Calculated properties

compound, space group, system, functional, result, measured
monoclinic PtCu2, C2/m, -, DFT-PBE, calculated density 13.37 g cm⁻³; mean nearest-neighbour (NN) spacing 2.584 Å; unit cell dimension a 11.41 Å; b-axis lattice constant 2.724 Å; lattice parameter c 5.316 Å; interaxial angle β in the conventional cell 104.3 degrees, -
NaCuH2Se2, Pccm, -, DFT-PBE, calculated density 3.340 g cm⁻³; mean nearest-neighbour (NN) spacing 1.908 Å; b-axis lattice constant 6.531 Å; lattice parameter c 6.725 Å; Se-site bond distance averaged over the first neighbor shell 1.496 Å, -
indium phosphide (InP), -, -1% biaxial strain in the (001) plane, DFT-PBEsol, calculated density 4.832 g cm⁻³; mean nearest-neighbour (NN) spacing 2.534 Å; distance from phosphorus to the closest atom in its first coordination shell 2.534 Å; maximum distance from P to its first-shell neighbors 2.534 Å; out-of-plane strain ε_⊥ for the (001) orientation 1.111 %, unstrained InP (F-43m): density = 4.79 g/cm³ (theoretical density)
hexagonal CaZrIr6Si4, P6/mmm, -, DFT-PBE, calculated density 11.93 g cm⁻³; mean nearest-neighbour (NN) spacing 2.551 Å; unit cell dimension a 5.501 Å; lattice parameter c 7.416 Å; ⟨d⟩ from the Ir site to its 8 NNs 2.596 Å, -
perovskite CaPdH3, Pm-3m, -, DFT-PBEsol, calculated density 4.997 g cm⁻³; mean nearest-neighbour (NN) spacing 1.991 Å; unit cell dimension a 3.676 Å; ⟨d⟩ from the Pd site to its 6 NNs 1.838 Å, -
ramsdellite manganese dioxide, Pnma, -, DFT-PBEsol, calculated density 4.921 g cm⁻³; mean nearest-neighbour (NN) spacing 1.863 Å; unit cell dimension a 9.204 Å; b-axis lattice constant 2.833 Å; lattice parameter c 4.500 Å; ⟨d⟩ from the O site to its 3 NNs 1.881 Å, "density = 4.83 g/cm³ (ramsdellite, measured specific gravity), a = 9.269 Å (single crystal, 295 K, single-crystal X-ray diffraction, on the paper's own axes)"
AlBP2, P-3m1, -, PBE+D3(BJ), calculated density 2.910 g cm⁻³; mean nearest-neighbour (NN) spacing 2.109 Å; unit cell dimension a 3.249 Å; lattice parameter c 12.45 Å; ⟨d⟩ from the P site to its 3 NNs 2.184 Å, -
Zr3NbO8, Pmmm, -, DFT-r2SCAN, calculated density 6.325 g cm⁻³; mean nearest-neighbour (NN) spacing 2.180 Å; unit cell dimension a 3.585 Å; b-axis lattice constant 5.050 Å; lattice parameter c 7.172 Å; ⟨d⟩ from the Nb site to its 8 NNs 2.170 Å, -
orthorhombic Hg4S2SeTe, Pmmm, -, DFT-PBEsol, calculated density 9.746 g cm⁻³; unit cell dimension a 3.999 Å; b-axis lattice constant 5.690 Å; ⟨d⟩ from the Hg site to its 6 NNs 2.838 Å, -
monoclinic Ti3SiO8, C2/m, -, DFT-PBE, calculated density 4.151 g cm⁻³; mean nearest-neighbour (NN) spacing 1.866 Å; unit cell dimension a 9.038 Å; b-axis lattice constant 5.826 Å; lattice parameter c 4.553 Å; interaxial angle β in the conventional cell 90.15 degrees, -
Mo2Fe2NiSi4, P3m1, -, DFT-PBEsol, calculated density 6.444 g cm⁻³; mean nearest-neighbour (NN) spacing 2.328 Å; unit cell dimension a 3.777 Å; lattice parameter c 9.899 Å; ⟨d⟩ from the Fe site to its 8 NNs 2.348 Å, -
Sn5Ge3Pb4, P3m1, -, DFT-PBEsol, calculated density 6.792 g cm⁻³; mean nearest-neighbour (NN) spacing 2.763 Å; unit cell dimension a 4.531 Å; lattice parameter c 22.55 Å; ⟨d⟩ from the Pb site to its 4 NNs 2.833 Å, -
AuNiPdSb, P3m1, -, DFT-PBEsol, calculated density 10.90 g cm⁻³; mean nearest-neighbour (NN) spacing 2.588 Å; unit cell dimension a 3.900 Å; ⟨d⟩ from the Sb site to its 3 NNs 2.556 Å, -
rhombohedral lead metatantalate (PbTa2O6), R3, -, DFT-PBE, calculated density 8.720 g cm⁻³; mean nearest-neighbour (NN) spacing 2.037 Å; unit cell dimension a 10.70 Å; lattice parameter c 11.50 Å; ⟨d⟩ from the Ta site to its 6 NNs 2.002 Å, -
rutile-type ruthenium dioxide, -, -, DFT-PBE, calculated density 6.951 g cm⁻³; mean nearest-neighbour (NN) spacing 1.953 Å; unit cell dimension a 4.518 Å; lattice parameter c 3.115 Å; ⟨d⟩ from the Ru site to its 6 NNs 1.979 Å, "density = 7.05 g/cm³, a = 4.51, c = 3.11 Å (tetragonal)"
tetragonal Hf2RuNi, I4/mmm, -, DFT-PBE, calculated density 12.88 g cm⁻³; mean nearest-neighbour (NN) spacing 2.786 Å, -
hexagonal SbTaBi2I2, P-6m2, -, PBE+D3(BJ), calculated density 9.490 g cm⁻³; mean nearest-neighbour (NN) spacing 3.074 Å; unit cell dimension a 3.601 Å; lattice parameter c 15.19 Å; ⟨d⟩ from the I site to its 3 NNs 3.161 Å, -
rhombohedral Zn2Ni3O5, R-3m, spins alternating (11-20) planes, DFT-PBE, calculated density 6.647 g cm⁻³; mean nearest-neighbour (NN) spacing 2.111 Å, -
monoclinic PtRuGeSi, P2_1, -, DFT-PBE, calculated density 11.44 g cm⁻³; mean nearest-neighbour (NN) spacing 2.534 Å; unit cell dimension a 4.811 Å; b-axis lattice constant 4.846 Å; lattice parameter c 4.950 Å; interaxial angle β in the conventional cell 92.95 degrees, -
tetragonal Sr2PbSnO6, I4/m, -, DFT-PBE, calculated density 6.806 g cm⁻³; mean nearest-neighbour (NN) spacing 2.203 Å; unit cell dimension a 5.834 Å; lattice parameter c 8.561 Å; ⟨d⟩ from the Pb site to its 6 NNs 2.189 Å, -
orthorhombic Ga4PAs3, Amm2, -, DFT-PBEsol, calculated density 5.047 g cm⁻³; mean nearest-neighbour (NN) spacing 2.405 Å; unit cell dimension a 3.965 Å; b-axis lattice constant 7.926 Å; lattice parameter c 11.19 Å; ⟨d⟩ from the Ga site to its 4 NNs 2.426 Å, -
hexagonal RuCu, P-6m2, -, DFT-PBEsol, calculated density 10.78 g cm⁻³; mean nearest-neighbour (NN) spacing 2.606 Å; unit cell dimension a 2.606 Å; lattice parameter c 4.309 Å; ⟨d⟩ from the Ru site to its 12 NNs 2.617 Å, -
tetragonal lithium indium diselenide (LiInSe2), P-4m2, -, DFT-r2SCAN, calculated density 4.454 g cm⁻³; mean nearest-neighbour (NN) spacing 2.551 Å; unit cell dimension a 4.151 Å; lattice parameter c 6.052 Å; ⟨d⟩ from the Li site to its 4 NNs 2.534 Å, "LiInSe2 (orthorhombic, Pna21): density = 4.47 g/cm³"
AuGaF4, Cmmm, -, r2SCAN+D3(BJ), calculated density 6.497 g cm⁻³; mean nearest-neighbour (NN) spacing 1.969 Å; unit cell dimension a 7.588 Å; b-axis lattice constant 7.906 Å; lattice parameter c 2.920 Å; ⟨d⟩ from the Ga site to its 6 NNs 1.900 Å, -